Calculated properties

r2SCAN run on Pd8Mn in P-1, no. 2 finished: shear modulus G = 59 GPa, Young's modulus = 158 GPa
r2SCAN run on icosahedral boron arsenide (B6As) finished: shear modulus G = 184 GPa, Young's modulus = 418 GPa
r2SCAN run on ScAsO4 in I4_1/a, no. 88 finished: shear modulus G = 82 GPa, Young's modulus = 214 GPa
r2SCAN run on FeIr in P-6m2 finished: shear modulus G = 124 GPa, Young's modulus = 320 GPa
r2SCAN run on TaTi2Cu3O8 in P2/m, no. 10 finished: shear modulus G = 32 GPa, Young's modulus = 89 GPa
r2SCAN+rVV10 run on Co2P in Fm-3m finished: shear modulus G = 127 GPa, Young's modulus = 326 GPa
r2SCAN run on Hf3Ti2Co2Pd13 in P4/mmm finished: shear modulus G = 94 GPa, Young's modulus = 242 GPa
r2SCAN run on Zr3O in Imma finished: shear modulus G = 82 GPa, Young's modulus = 206 GPa
r2SCAN run on Ca5Fe6O14 in R-3 finished: shear modulus G = 36 GPa, Young's modulus = 95 GPa
r2SCAN run on Ga5CrNb12C6 in P-62m, no. 189 finished: shear modulus G = 108 GPa, Young's modulus = 270 GPa
r2SCAN run on Pt3BaO4 in Pm-3n, no. 223 finished: shear modulus G = 75 GPa, Young's modulus = 198 GPa
r2SCAN run on RaNaP in P-62m, no. 189 finished: shear modulus G = 20 GPa, Young's modulus = 51 GPa
r2SCAN+U run on FeGaAlRhO6 in R3 finished: shear modulus G = 95 GPa, Young's modulus = 250 GPa
r2SCAN run on OsRe3N in P-6m2, no. 187 finished: shear modulus G = 230 GPa, Young's modulus = 583 GPa
r2SCAN run on Cs4TeS in P4/mmm, no. 123 finished: shear modulus G = 5 GPa, Young's modulus = 13 GPa
r2SCAN run on ZrMgLu3N5 in P3m1, no. 156 finished: shear modulus G = 107 GPa, Young's modulus = 269 GPa
r2SCAN run on NbBiO4 in Cmc2_1, no. 36 finished: shear modulus G = 43 GPa, Young's modulus = 108 GPa
r2SCAN run on VSrO3 in P6_3/mmc, no. 194 finished: shear modulus G = 67 GPa, Young's modulus = 174 GPa; vs lab value: VSrO3 (Pm-3m): shear modulus 90 GPa, Young's modulus 224 GPa
r2SCAN run on Rb2LuIrO6 in Fm-3m finished: shear modulus G = 82 GPa, Young's modulus = 204 GPa
r2SCAN+rVV10 run on Sn3InSb in Imma, no. 74 finished: shear modulus G = 20 GPa, Young's modulus = 52 GPa
r2SCAN run on TiZr2C3 in P-3m1, no. 164 finished: shear modulus G = 172 GPa, Young's modulus = 415 GPa
r2SCAN run on Th2COSe in P3m1, no. 156 finished: shear modulus G = 58 GPa, Young's modulus = 148 GPa
r2SCAN run on Ti4B2N in Pmn2_1, no. 31 finished: shear modulus G = 167 GPa, Young's modulus = 395 GPa
r2SCAN run on WReC2 in P63/mmc finished: shear modulus G = 315 GPa, Young's modulus = 754 GPa
r2SCAN run on NaIF6 in Fm-3m, no. 225 finished: shear modulus G = 9.8 GPa, Young's modulus = 25.9 GPa
r2SCAN run on B5C2 in C2/c, no. 15 finished: shear modulus G = 293 GPa, Young's modulus = 643 GPa
r2SCAN+U run on Fe8Co3CaO16 in R3m, no. 160 finished: shear modulus G = 59 GPa, Young's modulus = 159 GPa
r2SCAN run on Pt6BiO8 in Pm-3, no. 200 finished: shear modulus G = 54 GPa, Young's modulus = 148 GPa
r2SCAN run on calciborite (CaB2O4) in Pccn, no. 56 finished: shear modulus G = 59 GPa, Young's modulus = 151 GPa
r2SCAN+rVV10 run on Bi6Sn5Zn4Te in F-43m, no. 216 finished: shear modulus G = 20 GPa, Young's modulus = 53 GPa
PBEsol run on VNi2Ge in P6_3/mmc, no. 194 finished: shear modulus G = 80 GPa, Young's modulus = 212 GPa
r2SCAN run on Cr16GaCd6GeAsS31 in Cm, no. 8 finished: shear modulus G = 30 GPa, Young's modulus = 81 GPa